Compound, Symmetry, measured, Functional, Result
C15H10N4O2, P-1, -, r2SCAN + SOC, valence spin splitting 0.00 meV; valence spin splitting coefficient α 0.00 eV Å; conduction spin splitting 0.00 meV; conduction spin splitting coefficient α 0.00 eV Å
rhombohedral Sc₄AgAu₂Ga, R3̄m, -, r2SCAN meta-GGA, "electrons per atom (filled shells, Ga 4s) 1.3; band centre from the Fermi level (filled shells, Ga 4s) -6.56 eV; electrons per atom (filled shells, Ga 4p) 2.9; band centre from the Fermi level (filled shells, Ga 4p) -2.37 eV"
tetragonal Li₃WRh₄, I4/mmm, -, r2SCAN meta-GGA, "electrons per atom (filled shells, W 5d) 4.7; band centre from the Fermi level (filled shells, W 5d) -3.69 eV; electrons per atom (filled shells, Rh 4d) 8.4; band centre from the Fermi level (filled shells, Rh 4d) -2.46 eV"
tetragonal MgAl₂Se₄, I4̄, -, r2SCAN+rVV10, electron density of states mass 0.54 m_e; effective density of conduction states at 300 K 9.9e+18 per cm³; distance to the next conduction band 0.05 eV; hole mass 2.1 m_e; hole density of states mass 11 m_e; effective density of valence states at 300 K 9.6e+20 per cm³
trigonal Ir₂In₃, P3̄m1, -, r2SCAN meta-GGA, width of hyperbolic range 0.00 eV; mean interband ε2 from 800 to 2500 nm 24
orthorhombic C₅H₄BrNO₃, Pna2₁, "volume = 12.06 Å³/atom (295 K, diffraction)", r2SCAN+rVV10, volume 11 Å³/atom
monoclinic BaSn₂F₆, C2/c, -, r2SCAN meta-GGA, distance to the next valence band 0.37 eV
tetragonal ScRu₂Si₂, I4/mmm, -, r2SCAN meta-GGA, shear modulus 72.1 GPa; Young's modulus 190 GPa; Poisson ratio 0.32; density 6.43 g/cm³; hydrostatic bulk modulus 174 GPa; universal anisotropy index 0.51